stannite Cu2HgSnS4, lithium-on-copper substitution (Li_Cu), 1 in every 8 substituted by HISS => calculated largest energy gap near the Fermi level 1.521 eV, calculated gap between the highest occupied and lowest unoccupied levels 1.521 eV; vs expt.: undoped Cu2HgSnS4 (I-42m): optical gap 0.9 eV (at an unstated temperature)
HfRuRhIn (F-43m), neutral rhodium-on-hafnium antisite (Rh_Hf), 32 atoms/cell by DFT (r2SCAN) => mean radial shift ⟨Δr⟩ of the defect's first neighbours (negative if inward) -0.025 Å, maximum host-atom displacement Δr_max 0.059 Å
Ag5Se2S (100) (Imm2), 4.4 Å slab by hybrid DFT (HSE06) (remark: doubtful) => DOS within ~0.2 eV of EF 0.250 states/eV per atom
WMoS3Se (C2/m), atomically thin sheet, thickness 1 layer by rVV10 (remark: doubtful) => valence band maximum below the vacuum level 5.57 eV
InGaZnO4 (R3m), iron-on-zinc substitution (Fe_Zn), 1 in every 4 substituted by DFT (r2SCAN) (remark: doubtful: the moment doesn't fit the electron count, so bands are partly filled on this k-mesh) => net μ_spin per cell 4.469 μ_B, highest spin magnetic moment among all atomic sites 3.690 μ_B
MnFeSi (P-62m), aluminum-on-iron substitution (Al_Fe), 16.7% Al substitution by PBEsol+DMFT => highest long-lived on-site d-electron moment in the paramagnetic (PM) phase 2.723 μ_B, largest instantaneous d-shell magnetic moment 3.063 μ_B
Ti3Ir2Sn3 (P-62m), scandium-on-titanium substitution (Sc_Ti), 1 in every 9 substituted by r2SCAN+SOC => DOS within ~0.4 eV of EF 0.665 states/eV per atom
famatinite-type Cu3AsSe4, tantalum-on-copper substitution (Ta_Cu) (site 2 of 2), 1 in every 15 substituted by r2SCAN+SOC (remark: doubtful: it includes the strain energy of another functional's geometry) => substitution energy E_sub -0.63 eV
Mg3YCu3 (P6_3/m) by PET-MAD-S 1.6 (machine-learned potential) => c44 35.99 GPa, ν (Hill average) 0.325, longitudinal acoustic velocity (polycrystalline average) 4.172 km/s, speed of sound (shear waves, polycrystal) 2.124 km/s, θD from the mean sound velocity 267.4 K
Sr2Ta2O7 (C2/m), (110) surface, 5.6 Å film by HSE12s+SOC => calculated minimum vertical band gap 5.482 eV; vs expt.: bulk Sr2Ta2O7 (Cmcm): band gap 4.5 eV
ZrSnS2Se2 (P-1), Al substituting for Sn, 1 in 4 by DFT (LDA) => calculated gap between the highest occupied and lowest unoccupied levels 0.000 eV
HfCo5 (F-43m), neutral cobalt vacancy (V_Co) (16-fold site), 24 atoms/cell by PBEsol+DMFT => highest long-lived on-site d-electron moment in the paramagnetic (PM) phase 1.503 μ_B, largest instantaneous d-shell magnetic moment 1.824 μ_B